Calculated properties

| Formula | Symmetry | System | Theory | Remark | Enthalpy of formation [eV/atom] | expt. |
|---|---|---|---|---|---|---|
| Ti2NbHfSi4 | Pmmm | - | PBE | - | -0.45 | - |
| trigonal C2Ge2Hf3Sn | P3m1, No. 156 | - | PW91 | doubtful: it includes the strain energy of another functional's geometry | -0.08 | - |
| rhombohedral B2GaIn2P5 | R3m, No. 160 | - | PET-OMat-S (machine-learned potential) | - | 0.04 | - |
| NiAs-type CrSb | - | - | PBEsol | - | 0.15 | formation enthalpy -5.999 kJ/mol (powder, 298 K, high-temperature direct synthesis calorimetry) |
| rhombohedral Cl6ScY | R3, No. 146 | - | PET-OMat-S+D3(BJ) (machine-learned potential) | - | -2.51 | - |
| orthorhombic Hf2NiRu | Immm, No. 71 | - | PBE | - | -0.57 | - |
| LiGdO2 | Pnma | - | PBE+U | - | -3.21 | - |
| tetragonal Hf3Se8Zr | P-42m, No. 111 | - | SevenNet-l3i5 (machine-learned potential) | - | -1.07 | - |
| W3Mo5N8 | P-3m1 | - | PET-OMAD-S (machine-learned potential) | - | -0.55 | - |
| trigonal C3TiZr2 | P-3m1, No. 164 | - | PBE | - | -0.88 | - |
| orthorhombic O6Ti2Zr | Immm, No. 71 | - | SevenNet-l3i5+D3(BJ) (machine-learned potential) | - | -2.99 | - |
| rhombohedral BiFeO3 | R3c, No. 161 | moments aligned ferromagnetically | r2SCAN | doubtful: it includes the strain energy of another functional's geometry | -1.39 | - |